DFT results

Cd2Hg2ZnS5 (I-4m2), (100) surface, 6.1 Å film by DFT (PBEsol) -> computed smallest direct gap 1.283 eV
ordered Ba0.5Ca0.5S(11-20) surface (P6_3/mmc, hexagonal), film thickness 6.2 Å by HISS -> computed smallest direct gap 3.023 eV
RbBiF6 (R-3), (11-20) surface, 7.8 Å film by TM -> computed smallest direct gap 3.668 eV
As1 F5 O1 Rb2(100) surface (I4mm, tetragonal), film thickness 11.8 Å by N12 -> computed smallest direct gap 3.500 eV
Ac1 H1 O2(100) surface (P2_1/m, monoclinic), film thickness 17.3 Å by HSE06 hybrid DFT -> computed smallest direct gap 4.545 eV
Cl1 La1 O2 Pb1(001) surface (P2_1/m, monoclinic), film thickness 15.8 Å by WC -> computed smallest direct gap 3.107 eV
BaCuSeF (P4/nmm), (100) surface, 8.3 Å film by HISS+SOC -> computed smallest direct gap 2.902 eV [experiment: BaCuSeF (P4/nmm): band gap 3.0 eV (298 K, bulk, undoped)]
magnesium sulfate (MgSO4) (I4_1/amd, tetragonal), (110) surface, film thickness 7.0 Å by r2SCAN meta-GGA -> computed smallest direct gap 5.907 eV
aluminum phosphide (AlP) (P4_2/mnm, tetragonal) by TASK -> computed smallest direct gap 2.955 eV [experiment: AlP (F-43m): smallest direct gap 3.62 eV (experimental value from Madelung's handbook)]
At1 Ca1 H1 O1 (C2/m, monoclinic) by HSE06 hybrid DFT -> computed smallest direct gap 3.625 eV
B1 Ca1 N3 Sr2(110) surface (P4/mmm, tetragonal), film thickness 5.2 Å by DFT (PBEsol) -> computed smallest direct gap 1.144 eV
Mg3 Se1 Te2(010) surface (Cc, monoclinic), film thickness 13.3 Å by mTASK -> computed smallest direct gap 4.701 eV
As1 Cs1 K2 O4 (I-42m, tetragonal) by HSE06 hybrid DFT -> computed smallest direct gap 5.236 eV, hole mass (harmonic mean over directions) 3.780 m_e
lead cadmium sulfide PbCd3S4 (Cm, monoclinic), (010) surface, film thickness 4.2 Å by HSE06 hybrid DFT -> computed smallest direct gap 3.310 eV
germanium diiodide (GeI2) (R-3m, rhombohedral) by r2SCAN meta-GGA -> computed smallest direct gap 2.244 eV [experiment: GeI2 (P-3m1): band gap 2.59 eV (optical measurement)]
ordered Sc0.4In0.4Ga0.2N(110) surface (C2/m, monoclinic), film thickness 12.1 Å by r2SCAN+rVV10 -> computed smallest direct gap 0.958 eV